Computed values

Calculations on an ultrathin sheet of lead(II) iodide (PbI$_{2}$) with GGA-PBEsol yield a formation energy of -0.81 eV per atom.
With WC, we obtain for C15 ScAl$_{2}$ (under biaxial strain of +1.5% in the (001) plane) a volume of 18.3 Å³ per atom.
With GGA-PBEsol, we obtain for Ga2AlAs3 in Imm2 (+1.6% biaxial strain in the (001) plane) a lowest optical phonon at the zone centre (negative if imaginary) of 75.80 cm⁻¹.
With GGA-PBE, we obtain for Ta2Sb in P63/mmc a density of states within about 0.2 eV of the Fermi level of 0.760 states/eV per atom.
Calculations on ordered Sn$_{0.25}$Si$_{0.75}$O$_{2}$ in P3m1, no. 156 with LDA yield a formation energy of -2.65 eV per atom.
Calculations on ordered Cd$_{0.5}$Zn$_{0.5}$S$_{0.5}$Se$_{0.5}$ in P3m1, no. 156 with GGA-PBEsol yield a volume of 23.6 Å³ per atom.
With revTPSS, we obtain for aluminum antimonide (AlSb) in R$\bar{3}$m, no. 166 a volume of 22.0 Å³ per atom. Experimentally, AlSb (F-43m) has a volume of 28.86 Å³/atom (diffraction).
Calculations on ordered PbS$_{0.5}$Te$_{0.5}$ in R$\bar{3}$m, no. 166 with GGA-PBE (remark: doubtful: it includes the strain energy of another functional's geometry) yield an energy relative to the P3m1 structure of -49.90 meV/atom.
With PET-MAD-S 1.6 (machine-learned potential), we obtain for LiSbSe$_{2}$ in R$\bar{3}$m, no. 166 a volume of 23.2 Å³ per atom.
Calculations on Sc4YAlN6 in C2 with r²SCAN yield a formation energy of -1.90 eV per atom.
Calculations on Y$_{2}$Pd$_{2}$SiTe in R3m, no. 160 with PET-OMat-S (machine-learned potential) yield a shear modulus (Hill average) of 34.63 GPa, a Young's modulus (Hill average) of 90.70 GPa, an elastic constant C11 of 130.3 GPa, an elastic constant C12 of 61.15 GPa, an elastic constant C13 of 52.76 GPa and an elastic constant C33 of 121.6 GPa.
Calculations on BiCu$_{3}$S$_{3}$ in R$\bar{3}$, no. 148 with PET-OMAD-S+D3(BJ) (machine-learned potential) yield a volume of 17.1 Å³ per atom. Experiment gives BiCu3S3 (P212121) a volume of 19.26 Å³/atom (diffraction).
With mBJ, we obtain for Sr2SnS4 in Ama2 (-2.4% biaxial strain in the (010) plane) a mean electron effective mass of 1.04 electron masses.
With GGA-PBEsol, we obtain for β-silicon nitride (under biaxial strain of +2.4% in the (0001) plane, other dimensions fixed) a lowest optical phonon at the zone centre (negative if imaginary) of 186.4 cm⁻¹.
Calculations on Pb$_{3}$Si$_{4}$Ge$_{7}$ in Cm, no. 8 (at the lattice parameters of Sn$_{3}$Si$_{4}$Ge$_{7}$) with LDA yield a density of states within about 0.4 eV of the Fermi level of 0.115 states/eV per atom.
With GGA-PBE, we obtain for zinc-blende gallium(III) arsenide a formation energy of -0.35 eV per atom. Experimentally, it has a formation enthalpy of -17 kcal/mol (298 K).
Calculations on β-tin in I4$_{1}$/amd, no. 141 (under biaxial strain of +0.5% in the (110) plane) with GGA-PBEsol yield a volume of 27.0 Å³ per atom. Experimentally, unstrained Sn (I41/amd) has a volume of 27.06 Å³/atom (298 K, diffraction).
With GGA-PBE, we obtain for ordered Ga$_{0.75}$Al$_{0.25}$N in Cm, no. 8 (under biaxial strain of +3% in the (100) plane) a longest distance from Al to its first shell of neighbours of 1.960 Å and a strain normal to the (100) plane of -1.360 %.
Calculations on ZnFeCoO$_{4}$ in P4$_{1}$22, no. 91 with r²SCAN yield a largest spin moment on one atom of 4.120 μB.
Calculations on Si2AlMo2N5 in R3m with GGA-PBEsol yield a density of 6.550 g/cm³, a mean distance to the nearest neighbour of 1.961 Å, a lattice constant a of 2.791 Å, a lattice constant c of 38.90 Å and a mean distance from the Al site to its 6 nearest neighbours of 1.996 Å.
Calculations on PbCdF4 in P4/mmm with SevenNet-l3i5 (machine-learned potential) yield a lowest optical phonon at the zone centre (negative if imaginary) of 73.69 cm⁻¹.
Calculations on Ta$_{2}$NbCo$_{9}$ in P$\bar{3}$m1, no. 164 (under biaxial strain of +2% in the (10$\bar{1}$0) plane) with GGA-PBE yield a theoretical band gap of 0.00 eV.
Calculations on ordered Ga$_{0.2}$Al$_{0.8}$As$_{0.8}$Sb$_{0.2}$ in R3m, no. 160 with revPBE+D3(BJ) (remark: doubtful: it includes the strain energy of another functional's geometry) yield a formation energy of -0.27 eV per atom.
With LDA, we obtain for ordered Ta$_{0.5}$Nb$_{0.5}$WS$_{4}$ in Pmm2, no. 25 (under biaxial strain of +4.5% in the (010) plane) an energy relative to the unstrained cell of 56.52 meV/atom and a mean in-plane stress, positive in tension of 10.75 GPa.
Calculations on SrCaTi2O6 in P4/mmm with SevenNet-0 (machine-learned potential) yield a shear modulus (Hill average) of 96.96 GPa, a Young's modulus (Hill average) of 244.8 GPa, an elastic constant C11 of 310.2 GPa, an elastic constant C12 of 104.1 GPa, an elastic constant C13 of 100.7 GPa and an elastic constant C33 of 312.0 GPa.
With GGA-PBE, we obtain for ordered Mg$_{0.5}$Cd$_{0.25}$Zn$_{0.25}$Se in P4/mmm, no. 123 (under biaxial strain of -0.75% in the (110) plane) (remark: doubtful) a density of states within about 0.2 eV of the Fermi level of 0.108 states/eV per atom.
Calculations on Si3Ge5 in P3m1 with GFN1-xTB (tight binding) yield a volume of 23.4 Å³ per atom.
With Stillinger-Weber (force field), we obtain for ordered Cd$_{0.75}$Zn$_{0.25}$Se in P$\bar{4}$3m, no. 215 a volume of 26.4 Å³ per atom.
Calculations on Cd$_{3}$Zn$_{3}$SSe$_{5}$ in P3m1, no. 156 with GGA-PBEsol (remark: without LO-TO splitting) yield a highest zone-center phonon frequency of 314 cm⁻¹.
With GGA-PBEsol, we obtain for ordered LiTa$_{0.5}$Nb$_{0.5}$O$_{3}$ in R3, no. 146 (under biaxial strain of -2.25% in the (11$\bar{2}$0) plane, other dimensions fixed) (remark: doubtful) a mean electron effective mass of 1.11 electron masses.
Calculations on WCo in Pm$\bar{3}$m, no. 221 with PET-OMat-S (machine-learned potential) yield a highest zone-centre vibration of the computed cell of 119.4 cm⁻¹.
Calculations on AuTlTe$_{2}$ in I$\bar{4}$m2, no. 119 (under biaxial strain of -1.5% in the (001) plane) with r²SCAN yield a density of states within about 0.2 eV of the Fermi level of 0.522 states/eV per atom, a mean Fermi velocity of 6.053 10⁵ m/s, an energy relative to the unstrained cell of 1.357 meV/atom and a mean in-plane stress, positive in tension of -0.544 GPa.